First-principles data

Crystal & Space group & System & observed & Functional & Remark & Result \\
\hline
Cd$_{2}$BaCs$_{2}$Se$_{4}$ & C2/m & - & - & SevenNet-0 (machine-learned potential) & without LO-TO splitting & highest optical phonon frequency at Γ 172 cm-1 \\
cubic Nb₆FePd & Pm-3 & - & - & hybrid DFT (HSE06) & - & atomic volume 16.5 Å3/atom \\
Al$_{2}$Ga$_{3}$Ti$_{3}$ & Pmmm & - & - & rev-vdW-DF2 & - & atomic volume 15.8 Å3/atom \\
LuRu2BP & Cmcm & - & - & AM05 & - & N(E) within ~0.2 eV of E$_{F}$ 0.445 states/eV per atom \\
Mn$_{2}$La & Fd$\bar{3}$m & keeping the LaAl$_{2}$ lattice & - & SevenNet-l3i5 (machine-learned potential) & - & longitudinal wave velocity of the polycrystalline aggregate 2.414 km/s; transverse elastic wave velocity in the polycrystal 0.756 km/s; θ$_{D}$ from the mean sound velocity 90.71 K \\
cubic perovskite VBaO$_{3}$ & - & - & a = 3.943 Å (295 K, Rietveld analysis of diffraction data) & DFT-PBEsol & - & lattice parameter along the a axis 3.898 Å; D$_{calc}$ 6.623 g/cc; average nearest-neighbor distance 2.111 Å; shortest center-to-vertex distance in the Ba coordination polyhedron 2.756 Å; d$_{max}$ from Ba to its first coordination shell 2.756 Å \\
Sn$_{3}$Mg$_{4}$ & Immm & at 2 GPa & - & TM & - & theoretical energy gap 0.00 eV \\
CuPtRh$_{3}$ & R3m & at 2.5 GPa & - & DFT (r2SCAN) & - & theoretical energy gap 0.00 eV \\
RhLuLiSb & F$\bar{4}$3m & - & - & DFT-PBEsol & - & atomic volume 17.0 Å3/atom \\
CS2 & P42/mnm & at 1 GPa & CS2 (Cmce) at ambient pressure: highest zone-centre phonon = 1530 cm⁻¹ (ATR infrared) & rVV10 & without LO-TO splitting & highest optical phonon frequency at Γ 1483 cm-1 \\
VSc$_{2}$AsO$_{8}$ & I$\bar{4}$ & +1% axial strain in the [001] direction & - & DFT (r2SCAN) & - & atomic volume 10.5 Å3/atom \\
LuBiH2O2S2 & Pm & on the lattice of YLuH2O2S2 & - & DFT (r2SCAN) & - & theoretical energy gap 2.21 eV \\
Sn$_{2}$CuPd$_{2}$Au & P3m1 & -0.5% axial strain in the [1$\bar{1}$00] direction & - & HSE12 & - & theoretical energy gap 0.00 eV \\
orthorhombic Ge₄SSeTe₂ & Cmmm, #65 & - & - & vdW-DF-cx & - & atomic volume 24.5 Å3/atom \\
SnAu$_{2}$In$_{2}$ & P3m1 & - & - & RPA@r²SCAN & - & E$_{form}$ -0.02 eV atom⁻¹ \\
GaSCl & Amm2 & -0.75% isotropic strain within the (001) plane & - & rev-vdW-DF2 & - & CBM effective mass 0.30 m_0 \\